Q: What does optB88-vdW give for ordered Mg$_{0.5}$Cd$_{1.5}$Pd$_3$Si [#160] (remark: doubtful: it includes the strain energy of another functional's geometry)?
A: The formation energy per atom is -0.47 eV atom⁻¹.

Task: estimate the BLYP result for ordered Mg$_{0.8}$Zn$_{0.2}$S$_{0.6}$Se$_{0.4}$ [#8].
Answer: calculated band gap E$_g$ 2.44 eV

Q: What does PET-OMAD-S (machine-learned potential) give for chalcopyrite copper aluminium disulphide?
A: The cell volume per atom is 18.0 Å3/atom.
Experiment gives it a volume of 18.57 Å³/atom (diffraction).

Q: What does r²SCAN give for AlRuTa [#74]?
A: The calculated band gap E$_g$ is 0.00 eV.

Q: What does r²SCAN give for CaCo$_2$Ge$_2$ [#139]?
A: The formation energy per atom is -0.41 eV atom⁻¹.

Task: estimate the PBEsol result for FInMoO$_4$ [#12] (ε_[001] = -3%, uniaxial) (remark: without LO-TO splitting).
Answer: highest Γ-point phonon frequency 978 cm⁻¹

Q: What does r²SCAN give for BaZnSi2N4 [I-4]?
A: The cell volume per atom is 12.7 Å3/atom.

Task: estimate the TASK result for ferroelectric orthorhombic zirconium(IV) oxide (+1% equibiaxial strain in (010), other strain components zero).
Answer: calculated band gap E$_g$ 5.03 eV
Measurements on unstrained ZrO2 (P21/c) find a band gap of 5.5 eV.

Q: What does r2SCAN+rVV10 give for Pt$_3$Rh [#47] (remark: doubtful)?
A: The Fermi velocity averaged over the Fermi surface is 3.151 10⁵ m/s.

Q: What does LDA give for H$_2$SeSr$_2$ [#139] (+6.75% [110]/[001] shear strain)?
A: The static k value is 12.4.

Q: What does PET-OMAD-S (machine-learned potential) give for SeSr$_6$Te$_5$ [#12]?
A: The modulus of rigidity (Hill average) is 21.38 GPa, the E$_{Hill}$ is 53.18 GPa, the ν$_H$ is 0.244, the longitudinal sound velocity v$_l$ (polycrystalline) is 3.579 km s⁻¹, the polycrystalline transverse sound velocity is 2.083 km s⁻¹ and the θ$_D$ from elastic constants is 210.5 K.

Task: estimate the HSE06 result for In$_3$SSe [#10].
Answer: formation energy per atom -0.41 eV atom⁻¹

Task: estimate the HLE17 result for InAlO3 [R3m] (-1.2% biaxial strain in the (11-20) plane).
Answer: calculated E$_g$^dir 3.295 eV

Q: What does SevenNet-0 (machine-learned potential) give for Y2ZnIn3 [Cm]?
A: The min. optical phonon freq. at Γ (imag. as negative) is 50.40 cm⁻¹.

Task: estimate the SevenNet-0 (machine-learned potential) result for ordered SrHf$_{0.5}$Zr$_{0.5}$O$_3$ [#6].
Answer: modulus of rigidity (Hill average) 23.80 GPa, E$_{Hill}$ 59.11 GPa, ν$_H$ 0.242, longitudinal sound velocity v$_l$ (polycrystalline) 3.853 km s⁻¹, polycrystalline transverse sound velocity 2.248 km s⁻¹ and θ$_D$ from elastic constants 277.8 K

Q: What does HSE06 give for NaO$_9$Rb$_2$Ta$_3$ [#164]?
A: The calculated band gap E$_g$ is 3.55 eV.